Q: What does rVV10 give for rhombohedral BiSb₃S₃ (space group #166) ((0001) in-plane biaxial strain of -2%)?
A: The volume is 28 Å³/atom.

Q: What does GGA-PBEsol give for PbGaF5 (space group C2/c)?
A: The density is 5.520 g/cm³, the mean distance to the nearest neighbour is 1.964 Å, the lattice constant a is 9.295 Å, the lattice constant b is 6.795 Å, the lattice constant c is 7.804 Å and the β of the conventional cell is 114.8 °.

Task: estimate the r2SCAN+D3(BJ) result for monoclinic C₆H₁₀S₂ (space group #14) ((001) in-plane biaxial strain of +0.75%) (remark: doubtful).
Answer: electron effective mass 0.86 m_e

Q: What does PET-OMat-S (machine-learned potential) give for hexagonal ScNiGa (space group #189)?
A: The volume is 16 Å³/atom.

Task: estimate the r²SCAN result for tetragonal CaFeSb₂ (space group #129) (1 GPa).
Answer: magnetic moment 0.0 μB/atom

Task: estimate the r²SCAN result for monoclinic Cu₂P₂O₇ (space group #14).
Answer: mean distance from the Cu site to its 6 nearest neighbours 2.147 Å

Task: estimate the evGW0@PBEsol result for monoclinic Sc₄TeSe₅ (space group #5).
Answer: onset of strong absorption (10 per μm) 2.712 eV, reflectance at 589 nm 29.82 %, refractive index at 589 nm 3.406, extinction coefficient at 589 nm 0.001, refractive index at 193 nm 2.063 and extinction coefficient at 193 nm 2.076

Q: What does r²SCAN give for La3Te4 (space group I-43d)?
A: The density of states within about 0.4 eV of the Fermi level is 0.786 states/eV per atom.

Q: What does PET-OMat-S (machine-learned potential) give for cubic La₃Cu₄Ga₄ (space group #217)?
A: The shear modulus (Hill average) is 28.11 GPa, the Young's modulus (Hill average) is 74.88 GPa, the elastic constant C11 is 120.0 GPa, the elastic constant C12 is 51.43 GPa, the elastic constant C44 is 24.60 GPa and the Poisson's ratio (Hill average) is 0.332.

Task: estimate the r2SCAN+rVV10 result for Pb2Sb2S3Po2 (space group P-3m1).
Answer: density 7.483 g/cm³, mean distance to the nearest neighbour 2.972 Å, lattice constant a 4.219 Å, lattice constant c 16.87 Å and mean distance from the Sb site to its 6 nearest neighbours 2.992 Å

Q: What does WC give for cubic LiSrHfNbO₆ (space group #216)?
A: The electron effective mass is 0.47 m_e.

Q: What does r²SCAN give for trigonal NaMgBiI₆ (space group #149) (remark: doubtful)?
A: The hole mass (harmonic mean over directions) is 1.361 m_e.

Task: estimate the GGA-PBE result for Er3Y5Mn2Pt2 (space group I-4m2).
Answer: lattice constant a 9.536 Å and lattice constant c 13.51 Å

Task: estimate the HSE06+D3 result for GeF4 (space group C2/c) (+2% biaxial strain in the (010) plane).
Answer: volume 16 Å³/atom
As measured, unstrained GeF4 (I-43m) has a volume of 16.50 Å³/atom (diffraction).

Q: What does GGA-PBEsol give for tetragonal BaLaPt (space group #129) (remark: without LO-TO splitting)?
A: The highest zone-center phonon is 130 cm-1.

Q: What does r²SCAN give for tetragonal La₅Se₄S (space group #139)?
A: The lattice constant a is 4.286 Å, the lattice constant c is 30.37 Å, the density is 6.205 g/cm³ and the mean distance to the nearest neighbour is 3.003 Å.

Q: What does HSE06 give for monoclinic Cu₂GaAlTe₂Se₂ (space group #5)?
A: The calculated smallest direct gap is 1.506 eV.

Q: What does r²SCAN give for trigonal AgAuNiIn (space group #156)?
A: The density of states within about 0.2 eV of the Fermi level is 0.503 states/eV per atom and the mean Fermi velocity is 5.878 10⁵ m/s.

Task: estimate the r²SCAN result for Ge3Nb3N4O6 (space group Amm2) (on the lattice of Zr3Nb3N4O6).
Answer: mean distance to the nearest neighbour 2.011 Å and mean distance from the Ge site to its 6 nearest neighbours 2.133 Å

Task: estimate the GGA-PBEsol result for Cs2RhCl5 (space group P4/mmm).
Answer: volume 32 Å³/atom

Task: estimate the GFN1-xTB (tight binding) result for orthorhombic SiGe₁₀C₃ (space group #44).
Answer: calculated band gap 0.0 eV

Q: What does GGA-PBEsol give for Au2B (space group Pnnm) (at 4 GPa)?
A: The density of states within about 0.4 eV of the Fermi level is 0.328 states/eV per atom.

Q: What does HSE06+D3(BJ) give for triclinic C₅H₅NO₃ (space group #2)?
A: The calculated smallest direct gap is 4.722 eV.

Q: What does MACE-MPA-0 (machine-learned potential) give for monoclinic HfW₂TaC₄ (space group #12)?
A: The shear modulus (Hill average) is 160.1 GPa, the Young's modulus (Hill average) is 415.8 GPa, the Poisson's ratio (Hill average) is 0.298, the longitudinal speed of sound in a polycrystal is 6.180 km/s, the transverse speed of sound in a polycrystal is 3.312 km/s and the elastic Debye temperature is 494.8 K.

Task: estimate the OFR2 result for trigonal LaLiCu₂Ni₂ (space group #164) (remark: doubtful: it includes the strain energy of another functional's geometry).
Answer: formation energy -0.1 eV/atom

Q: What does HSE06+BSE give for monoclinic Ba₂LaNbO₆ (space group #12) (+1.5% axial strain in the [010] direction) (remark: doubtful)?
A: The binding energy of the lowest direct exciton is 0.623 eV and the refractive index at 589 nm with excitons is 2.231.

Task: estimate the HSE06 result for PbCd3SeTe3 (space group Pmm2) (+0.5% biaxial strain in the (001) plane).
Answer: calculated band gap 1.7 eV

Q: What does HSE06 give for tetragonal RuCuCo₂Al₄ (space group #139)?
A: The formation energy is -0.5 eV/atom.

Task: estimate the GGA-PBEsol result for V6MoFe (space group P4/mmm) (+0.8% biaxial strain in the (001) plane).
Answer: density of states within about 0.2 eV of the Fermi level 0.991 states/eV per atom, energy relative to the unstrained cell 1.970 meV/atom and mean in-plane stress, positive in tension 2.986 GPa

Q: What does GGA-PBEsol give for orthorhombic Cu₂GeSSe₂ (space group #36)?
A: The volume is 20 Å³/atom.

Q: What does rVV10 give for triclinic C₁₄H₄Cl₆N₄ (space group #2)?
A: The volume is 13 Å³/atom.

Q: What does r2SCAN+D4 give for triclinic C₁₂H₈N₂O₄ (space group #2) (2 GPa) (remark: doubtful)?
A: The hole mass (harmonic mean over directions) is 5.344 m_e.